DFT results

## Zn4InGaO7 [P63/mmc], -2.4% biaxial strain in the (0001) plane
r2SCAN meta-GGA results
lattice constant a: 3.200 angstrom
lattice constant c: 33.52 angstrom
mass density: 6.233 g cm⁻³
average nearest-neighbour interatomic distance: 1.960 angstrom
smallest first-neighbour distance of zinc: 1.958 angstrom
longest Zn bond length in the first coordination shell: 1.967 angstrom
experiment: unstrained Zn4InGaO7 ((1,4)-type, P63/mmc): a = 3.284, c = 32.89 Å

## V$_5$Ni [Cmmm, no. 65], under an applied pressure of 6 GPa
r2SCAN meta-GGA results
lattice constant a: 2.970 angstrom
unit cell dimension b: 12.05 angstrom
lattice constant c: 4.141 angstrom
mass density: 7.020 g cm⁻³
average nearest-neighbour interatomic distance: 2.483 angstrom
smallest first-neighbour distance of nickel: 2.483 angstrom

## LuMoO$_4$Cl [P$\bar{1}$, no. 2], +2% (001) biaxial strain
r2SCAN meta-GGA results
lattice constant a: 6.001 angstrom
unit cell dimension b: 6.595 angstrom
lattice constant c: 6.764 angstrom
mass density: 5.137 g cm⁻³
average nearest-neighbour interatomic distance: 1.962 angstrom
smallest first-neighbour distance of chlorine: 2.686 angstrom
experiment: LuMoO4Cl (P-1): a = 5.914, c = 6.814 Å (on the paper's own axes)

## AgAlS2 [P-4m2]
r2SCAN meta-GGA results
lattice constant a: 3.730 angstrom
lattice constant c: 6.092 angstrom
mass density: 3.898 g cm⁻³
average nearest-neighbour interatomic distance: 2.344 angstrom
smallest first-neighbour distance of sulfur: 2.273 angstrom
longest S bond length in the first coordination shell: 2.555 angstrom
experiment: AgAlS2 (chalcopyrite, I-42d): density = 3.94 g/cm³

## IrAsTe [Pmn2$_1$, no. 31]
DFT (PBEsol) results
lattice constant a: 3.930 angstrom
unit cell dimension b: 5.021 angstrom
lattice constant c: 6.177 angstrom
mass density: 10.75 g cm⁻³
average nearest-neighbour interatomic distance: 2.514 angstrom
As–neighbour distance averaged over the 4 closest atoms: 2.536 angstrom
experiment: IrAsTe (pyrite type, Pa-3): density = 11.19 g/cm³ (298 K, X-ray density)

## InAuNiSn [P3m1, no. 156], +0.75% (11$\bar{2}$0) biaxial strain
r2SCAN meta-GGA results
lattice constant a: 4.165 angstrom
lattice constant c: 5.277 angstrom
mass density: 10.34 g cm⁻³
average nearest-neighbour interatomic distance: 2.632 angstrom
smallest first-neighbour distance of indium: 2.661 angstrom
longest In bond length in the first coordination shell: 2.821 angstrom

## zinc-blende CaTe
r2SCAN meta-GGA results
lattice constant a: 7.090 angstrom
mass density: 3.124 g cm⁻³
average nearest-neighbour interatomic distance: 3.070 angstrom
Ca–neighbour distance averaged over the 4 closest atoms: 3.070 angstrom
experiment: CaTe (B1, Fm-3m): density = 4.33 g/cm³

## Sc$_2$HfCu [P4/mmm, no. 123]
r2SCAN meta-GGA results
lattice constant a: 3.165 angstrom
lattice constant c: 8.022 angstrom
mass density: 6.861 g cm⁻³
average nearest-neighbour interatomic distance: 2.902 angstrom
smallest first-neighbour distance of scandium: 2.815 angstrom
longest Sc bond length in the first coordination shell: 3.415 angstrom

## Sr$_2$RuH$_6$ [Fm$\bar{3}$m, no. 225]
DFT (PBEsol) results
lattice constant a: 7.525 angstrom
mass density: 4.402 g cm⁻³
average nearest-neighbour interatomic distance: 1.926 angstrom
experiment: a = 7.6 Å (fluorite-type metal lattice, X-ray powder diffraction), density = 4.25 g/cm³ (fluorite-type metal lattice)

## Hf$_2$ZrTi$_3$N$_6$ [C2/m, no. 12], uniaxially strained by +1.6% along [100]
r2SCAN meta-GGA results
lattice constant a: 5.498 angstrom
unit cell dimension b: 9.342 angstrom
lattice constant c: 5.344 angstrom
mass density: 8.697 g cm⁻³
average nearest-neighbour interatomic distance: 2.176 angstrom
smallest first-neighbour distance of hafnium: 2.224 angstrom

## Sr$_2$YScPt$_4$Zn$_2$ [C222, no. 21]
r2SCAN meta-GGA results
lattice constant a: 6.026 angstrom
unit cell dimension b: 12.14 angstrom
lattice constant c: 6.021 angstrom
mass density: 9.201 g cm⁻³
average nearest-neighbour interatomic distance: 2.805 angstrom

## ordered Cd$_{0.2}$Zn$_{0.8}$Te [P3m1, no. 156], +2% (0001) biaxial strain
r2SCAN meta-GGA results
lattice constant a: 4.456 angstrom
lattice constant c: 35.76 angstrom
mass density: 5.465 g cm⁻³
average nearest-neighbour interatomic distance: 2.676 angstrom
smallest first-neighbour distance of cadmium: 2.797 angstrom
longest Cd bond length in the first coordination shell: 2.827 angstrom

## Ti$_2$PdNi$_3$Al$_2$ [P$\bar{4}$m2, no. 115]
r2SCAN meta-GGA results
lattice constant a: 4.198 angstrom
lattice constant c: 5.969 angstrom
mass density: 6.821 g cm⁻³
average nearest-neighbour interatomic distance: 2.552 angstrom
smallest first-neighbour distance of palladium: 2.595 angstrom
longest Pd bond length in the first coordination shell: 2.624 angstrom

## AsP$_3$ [P1, no. 1]
rVV10 results
lattice constant a: 3.498 angstrom
lattice constant c: 5.710 angstrom
mass density: 3.265 g cm⁻³
average nearest-neighbour interatomic distance: 2.322 angstrom
As–neighbour distance averaged over the 3 closest atoms: 2.431 angstrom

## Na$_2$NiO$_2$ [P$\bar{3}$m1, no. 164]
DFT (PBEsol) results
lattice constant a: 3.067 angstrom
lattice constant c: 8.343 angstrom
mass density: 3.340 g cm⁻³
average nearest-neighbour interatomic distance: 2.115 angstrom

## NaLi$_2$BrI$_2$ [I4/mmm, no. 139]
r2SCAN meta-GGA results
lattice constant a: 4.219 angstrom
lattice constant c: 18.28 angstrom
mass density: 3.782 g cm⁻³
average nearest-neighbour interatomic distance: 2.913 angstrom
smallest first-neighbour distance of iodine: 2.994 angstrom
longest I bond length in the first coordination shell: 3.223 angstrom

## CSe [Pnma, no. 62], under an applied pressure of 1 GPa
r²SCAN+D3(BJ) results
lattice constant a: 7.732 angstrom
unit cell dimension b: 6.250 angstrom
mass density: 3.180 g cm⁻³
average nearest-neighbour interatomic distance: 1.668 angstrom
smallest first-neighbour distance of carbon: 1.668 angstrom
longest C bond length in the first coordination shell: 1.668 angstrom

## Ta$_3$NbN$_4$O$_4$ [P1, no. 1]
DFT (PBEsol) results
lattice constant a: 4.953 angstrom
unit cell dimension b: 5.023 angstrom
lattice constant c: 5.172 angstrom
mass density: 9.900 g cm⁻³
average nearest-neighbour interatomic distance: 2.017 angstrom

## Rb$_3$K$_3$OTe$_2$ [Fmm2, no. 42]
r2SCAN meta-GGA results
lattice constant a: 10.74 angstrom
unit cell dimension b: 11.04 angstrom
lattice constant c: 10.89 angstrom
mass density: 3.316 g cm⁻³
average nearest-neighbour interatomic distance: 2.838 angstrom

## SrAlO$_3$ [Pm$\bar{3}$m, no. 221]
r2SCAN meta-GGA results
lattice constant a: 3.797 angstrom
mass density: 4.932 g cm⁻³
average nearest-neighbour interatomic distance: 2.056 angstrom
Al–neighbour distance averaged over the 6 closest atoms: 1.898 angstrom

## Zr$_4$Mo$_4$Al$_3$Ga [Amm2, no. 38], +2.4% (001) biaxial strain
r2SCAN meta-GGA results
lattice constant a: 5.532 angstrom
unit cell dimension b: 5.532 angstrom
lattice constant c: 14.69 angstrom
mass density: 6.643 g cm⁻³
average nearest-neighbour interatomic distance: 2.772 angstrom
smallest first-neighbour distance of gallium: 2.750 angstrom

## Ba$_2$IrCu [R3m, no. 160], under an applied pressure of 1 GPa
r2SCAN meta-GGA results
lattice constant a: 4.356 angstrom
lattice constant c: 24.66 angstrom
mass density: 6.520 g cm⁻³
average nearest-neighbour interatomic distance: 2.869 angstrom
smallest first-neighbour distance of barium: 3.224 angstrom
longest Ba bond length in the first coordination shell: 3.226 angstrom

## TiIr$_2$Al [I4/mmm, no. 139]
r2SCAN meta-GGA results
lattice constant a: 4.109 angstrom
lattice constant c: 6.745 angstrom
mass density: 13.39 g cm⁻³
average nearest-neighbour interatomic distance: 2.658 angstrom

## K2PdSe2 [Immm]
r2SCAN meta-GGA results
lattice constant a: 3.770 angstrom
unit cell dimension b: 7.428 angstrom
lattice constant c: 9.680 angstrom
mass density: 4.197 g cm⁻³
average nearest-neighbour interatomic distance: 2.845 angstrom
Se–neighbour distance averaged over the 2 closest atoms: 2.499 angstrom

## Sc$_2$O$_2$Se [P$\bar{3}$m1, no. 164], uniaxially strained by -1% along [0001]
r2SCAN meta-GGA results
lattice constant a: 3.599 angstrom
lattice constant c: 6.398 angstrom
mass density: 4.647 g cm⁻³
average nearest-neighbour interatomic distance: 2.256 angstrom
smallest first-neighbour distance of oxygen: 2.118 angstrom
longest O bond length in the first coordination shell: 2.138 angstrom

## VCr$_2$ [I4/mmm, no. 139]
r2SCAN meta-GGA results
lattice constant a: 2.867 angstrom
lattice constant c: 8.658 angstrom
mass density: 7.230 g cm⁻³
average nearest-neighbour interatomic distance: 2.468 angstrom

## TiGaSi [Cmcm, no. 63], uniaxially strained by -0.8% along [010]
r2SCAN meta-GGA results
lattice constant a: 3.655 angstrom
unit cell dimension b: 13.48 angstrom
lattice constant c: 3.621 angstrom
mass density: 5.423 g cm⁻³
average nearest-neighbour interatomic distance: 2.548 angstrom
smallest first-neighbour distance of silicon: 2.468 angstrom

## YScAg$_4$ [Cmmm, no. 65]
r2SCAN meta-GGA results
lattice constant a: 5.141 angstrom
unit cell dimension b: 9.063 angstrom
lattice constant c: 5.127 angstrom
mass density: 7.860 g cm⁻³
average nearest-neighbour interatomic distance: 2.948 angstrom

## SnPbGe$_2$Si$_8$ [P1, no. 1], -1.2% (010) biaxial strain
r2SCAN meta-GGA results
lattice constant a: 6.861 angstrom
unit cell dimension b: 6.970 angstrom
lattice constant c: 6.889 angstrom
mass density: 4.274 g cm⁻³
average nearest-neighbour interatomic distance: 2.385 angstrom
smallest first-neighbour distance of germanium: 2.391 angstrom

## ScGaAlN3 [P3m1], +0.75% biaxial strain in the (0001) plane
r2SCAN meta-GGA results
lattice constant a: 3.049 angstrom
lattice constant c: 7.328 angstrom
mass density: 5.169 g cm⁻³
average nearest-neighbour interatomic distance: 2.118 angstrom
smallest first-neighbour distance of aluminum: 2.090 angstrom
longest Al bond length in the first coordination shell: 2.093 angstrom

## Nb2Cr3Mo [R-3m], +0.5% biaxial strain in the (0001) plane
r2SCAN meta-GGA results
lattice constant a: 4.985 angstrom
lattice constant c: 12.28 angstrom
mass density: 8.251 g cm⁻³
average nearest-neighbour interatomic distance: 2.635 angstrom
smallest first-neighbour distance of niobium: 2.914 angstrom
longest Nb bond length in the first coordination shell: 3.072 angstrom

## RbHgBiBr$_3$Cl$_3$ [P1, no. 1]
r2SCAN meta-GGA results
lattice constant a: 7.147 angstrom
unit cell dimension b: 7.253 angstrom
mass density: 4.204 g cm⁻³